DFT results

[PBE] ZrWN2 in P-6m2: volume = 11.1 Å³/atom
[PET-MAD-S 1.6 (machine-learned potential)] WSiC2 in P63mc, (10-10) plane strained biaxially by -1.2%: volume = 11.3 Å³/atom
[PBEsol] InGa2As2Sb in P3m1, +2.4% uniaxial strain along [1-100]: volume = 26.8 Å³/atom
[PBEsol] CrNiSe2 in P-3m1, at 2.5 GPa: volume = 15.2 Å³/atom
[PET-OMAD-S (machine-learned potential)] ordered Hf0.5Ti0.5Se2 in P-4m2, at 2 gigapascals: volume = 21.4 Å³/atom
[GFN1-xTB (tight binding)] GaAl2P3 in P3m1: volume = 21.8 Å³/atom
[PBEsol] Cd2PI in R3m: volume = 30.7 Å³/atom
[PBEsol] 3R delafossite YCuO2, -0.5% strain applied along the [0001] axis: volume = 15.0 Å³/atom
[PET-OMat-S+D3(BJ) (machine-learned potential)] indium arsenide in Pa-3: volume = 25.8 Å³/atom; vs experimental value: InAs (F-43m): volume 27.79 Å³/atom (diffraction)
[r2SCAN+rVV10] ordered KCl0.5Br0.5 in R-3m, (0001) plane strained biaxially by -2%: volume = 32.0 Å³/atom
[LDA] ordered Zn0.5Cd0.5Te in P-4m2, (001) plane strained biaxially by +3.6%: volume = 30.2 Å³/atom
[PBE+U] Sr2Eu3Ge10 in P-3m1: volume = 25.5 Å³/atom
[SevenNet-0 (machine-learned potential)] Ba2CaTi3O9 in P4/mmm, (001) plane strained biaxially by +1.5%: volume = 12.9 Å³/atom
[BLYP] NaSn2As2 in R-3m: volume = 29.4 Å³/atom; vs experimental value: volume 25.55 Å³/atom (diffraction)
[SevenNet-l3i5 (machine-learned potential)] CaCH2O3Cl in C2/m, (001) plane strained biaxially by +2%: volume = 12.6 Å³/atom; vs experimental value: unstrained CaCH2O3Cl (C2/m): volume 11.88 Å³/atom (diffraction)
[PBEsol] beta-Y2Si2O7 in C2/m: volume = 13.0 Å³/atom; vs experimental value: volume 12.92 Å³/atom (280 K, diffraction)